DFT results

## scandium tungsten nitride (ScWN₃) (Pmc2₁)
HISS results
computed bandgap energy: 2.8 eV

## Ga₃Al₂N₄P (Cm), +2% biaxial strain in the (010) plane, other dimensions held
r2SCAN results
computed bandgap energy: 0.4 eV

## ordered Cd₀.₅Hg₀.₂₅Zn₀.₂₅Se (Pmm2)
PBEsol+D3(BJ) results
reciprocal of the direction-averaged inverse hole effective mass: 0.107 m_e

## barium vanadium nickel antimonide (BaVNiSb₂) (I4̄m2)
mBEEF results
electronic DOS in a window of about ±0.4 eV centered on the Fermi energy: 0.558 states/eV per atom
near-EF spin polarization: 13.90 %
highest spin moment of any atom: 2.184 μB

## rubidium zinc oxide (Rb₂ZnO₂) (Ibam)
HSE06 results
volume per atom: 19 Å^3/atom
experimental value: Rb2ZnO2 (P21/c): volume = 21.15 Å³/atom (diffraction)

## Mg2SiO4 (P-3m1), +3.6% uniaxial strain along [11-20]
r2SCAN+D4 results
average high-frequency dielectric constant: 2.700
polarization-averaged long-wavelength refractive index: 1.643
experimental value: unstrained Mg2SiO4 (orthorhombic, Pnma): refractive index = 1.65 (at 589 nm)

## La-Zn-Al compound LaZn₂Al₂ (I4/mmm)
PET-OMat-S (machine-learned potential) results
lowest Γ-point phonon frequency excluding acoustic modes (imaginary reported as negative): 95.87 cm-1

## magnesium gold fluoride (MgAu₂F₈) (C2/m)
rVV10 results
remark: doubtful
electron band mass: 1.18 m_e

## magnesium telluride (MgTe₂) (I4/mcm)
r2SCAN results
electronic DOS in a window of about ±0.2 eV centered on the Fermi energy: 0.113 states/eV per atom

## strontium mercury fluoride (SrHg₃F₈) (Pm3̄m)
TASK results
remark: doubtful
reciprocal of the direction-averaged inverse hole effective mass: 2.765 m_e

## ZrTaSi (I4/mmm)
HISS results
computed bandgap energy: 0.0 eV

## copper zirconium selenide (Cu₂ZrSe₃) (C2/m)
HSE06 results
highest Γ-point phonon frequency of the simulation cell: 278.0 cm-1

## Mg3S2Se (Immm)
PBEsol results
remark: without LO-TO splitting
highest phonon wavenumber at q = 0 (without LO–TO splitting): 282 cm-1

## GaAlB2P4 (Cm)
TASK results
reciprocal of the direction-averaged inverse hole effective mass: 0.284 m_e

## SrCuTeF (P4/nmm), +1.2% uniaxial strain along [100]
r2SCANh results
computed minimum direct band gap: 2.421 eV

## SnGeSi (C2/m), -2.4% biaxial strain in the (100) plane, other dimensions held
PBEsol results
electronic DOS in a window of about ±0.2 eV centered on the Fermi energy: 0.049 states/eV per atom
ΔE vs. the undeformed cell: 14.94 meV/atom
mean biaxial stress (tension positive): -4.138 GPa